Lattice constant a: theory against experiment

CdCl2-type NiI2 (R-3m): calculated: PBE0 3.97 Å; LDA 3.804 Å; RPBE 4.036 Å; rVV10 3.992 Å; PBE 3.965 Å; MS2 3.926 Å; r2SCAN 3.958 Å; PBEsol 3.844 Å | experiment: 3.892 Å (CdCl2 type); 3.922 Å (rhombohedral R-3m layered, 300 K, hexagonal setting, neutron diffraction); 3.934 Å (single crystal, single-crystal X-ray diffraction); 3.927 Å (CdCl2 type)
ilmenite-type ZnTiO3 (R-3): calculated: PBE 5.123 Å; r2SCAN 5.071 Å; HSE06 5.067 Å; PBEsol 5.068 Å | experiment: 5.077 Å (ecandrewsite (ilmenite type), powder); 5.078 Å (single crystal, single-crystal X-ray diffraction); 5.079 Å (ilmenite); 5.08 Å (ilmenite)
Y2CH2 (P-3m1): calculated: r2SCAN 3.665 Å; PBEsol 3.622 Å | experiment: 3.656 Å (diffraction)
Rb2SiH6 (Fm-3m): calculated: r2SCAN 8.104 Å; HSE06 8.148 Å | experiment: 8.157 Å (powder X-ray diffraction)